First-principles data

Crystal  Symmetry  System  Method  Theoretical bandgap energy [eV]  expt.
orthorhombic Fe2CoAu  Pmmm  -  DFT (PBE)  0.0  -
Fe4Sb2TeSe  P-6m2  1 + 1 superlattice  DFT (PBEsol)  0.0  -
fcc scandium  -  -  r2SCAN meta-GGA  0.0  Sc (P63/mmc): band gap = 0 eV (a metal, no gap)
monoclinic CsRbCa2Y2Te6  C2/m  2 + 2 superlattice  r²SCANh  2.3  -
A15 Mo3Ge  -  -  SCAN  0.0  band gap = 0 eV (a metal, no gap)
tin diselenide  -  2D sheet, two layers, parallel, Se over a deeper Se  r²SCAN+D3(BJ)  1.0  -
orthorhombic La4Sb2F4BrCl  Pmm2  1 + 1 superlattice  PBE0  1.3  -
NaAgSe  P4/mmm  2 + 2 superlattice  r2SCAN meta-GGA  0.4  -